As2 Cr2 K1 [I4/mmm] / PBE / average DOS within approximately ±0.2 eV of the Fermi level 0.434 states/eV per atom / spin polarisation of the electronic states near the Fermi level -34.09 % / largest on-site spin moment 2.410 Bohr magnetons
YGa2AlP4 [Cm], at 1.5 GPa / PBE / calculated min. direct gap 1.279 eV
BaC2 [I4/mmm], on the lattice of SrC2 / CHGNet 0.3.0 (machine-learned potential) (remark: without LO-TO splitting) / top zone-centre optical mode 1869 cm^-1
sillimanite (Al₂SiO₅) / HSE06@PBE / calculated Eg 6.80 eV; vs experiment: band gap = 9.1 eV (single crystal, XPS valence edge plus core-level electron energy loss onset)
Ba4Ti2PtO10 [Cmce], +1% uniaxial strain along [010] / HSE06 / calculated Eg 3.71 eV
Cd1 Cl4 Pb1 [P4/mmm] / PBE / calculated min. direct gap 2.374 eV
S5 Ta2 [Cmmm], at a pressure of 3 GPa / LAK / calculated Eg 0.00 eV
Be1 S2 Sn1 [Cm] / PBE+D3(BJ) / calculated Eg 1.31 eV
MnCo3 [Pm-3m] / r2SCAN / unit cell dimension a 3.608 angstrom / density ρ 8.195 g/cc / ⟨dNN⟩ 2.551 angstrom
Mg1 S6 Zn5 [P3m1] / revPBE / calculated Eg 2.13 eV
In3As2Sb [Imm2] / PBEsol / unit cell dimension a 4.412 angstrom / cell length b 13.23 angstrom / unit-cell parameter c 6.223 angstrom / density ρ 5.635 g/cc / ⟨dNN⟩ 2.665 angstrom
ordered Cd₀.₅Zn₀.₅Cl₂, two-dimensional crystal / HSE06 / electron affinity χ 3.01 eV